First-principles data

Within LDA, RuNi3Ge4 [#6] (remark: doubtful: it includes the strain energy of another functional's geometry) is found to have a formation enthalpy of -0.3 eV per atom.
W4VN5 [#87] was studied in LDA (remark: doubtful: it includes the strain energy of another functional's geometry), where its formation enthalpy equals -0.7 eV per atom.
Within HSE06, MgGeO3 [#155] is found to have a calculated direct gap E_g,dir of 4.877 eV. Experiment gives MgGeO3 (Pbca) an optical gap of 5.68 eV (polycrystal, 295 K, diffuse reflectance).
Within PBE, CuZnO2 [P3m1] is found to have a net magnetization of 0.1 μ_B/atom.
Within PBEsol, InSb [P4/mmm] (on the lattice of BiSb) (remark: doubtful) is found to have a ⟨v_F⟩ of 10.01 10⁵ m/s.
Within PBE, 3C-GeC (uniaxial [111] strain of +3.6%) is found to have a static dielectric constant ε_0 of 12.
MnFeCoNi [#47] was studied in PBEsol (remark: without LO-TO splitting), where its highest phonon wavenumber at q = 0 (without LO–TO splitting) equals 312 cm-1.
WSnS4 [#156] was studied in rVV10, where its cell volume per atom equals 21 A^3/atom.
Within SevenNet-l3i5 (machine-learned potential), LaRe3Si2 [#191] (remark: doubtful: it relaxed to a cell whose proportions differ from the given one's by over 8%) is found to have an isotropic shear modulus μ (Hill approximation) of 45.19 GPa, a VRH Young's modulus of 126.4 GPa, an elastic constant C11 of 252.9 GPa, an elastic constant C12 of 182.5 GPa, an elastic constant C13 of 173.1 GPa and an elastic constant C33 of 313.0 GPa.
Within PBE+U, Sr2V3Ag2O10 [#42] is found to have a maximum site-projected spin moment of 0.980 μ_B.
Within r²SCAN, CsCl-type MnZn (biaxial ε_∥ = +1.6%, (001) plane) is found to have a cell volume per atom of 14 A^3/atom. Experiment gives unstrained MnZn (Pm-3m) a volume of 14.47 Å³/atom (diffraction).
Within Stillinger-Weber (force field), Hg2STe [#156] (biaxial ε_∥ = +0.5%, (0001) plane) is found to have a total energy per atom referenced to zero strain of 0.307 meV per atom and an avg. in-plane stress (+ = tension) of 0.354 GPa.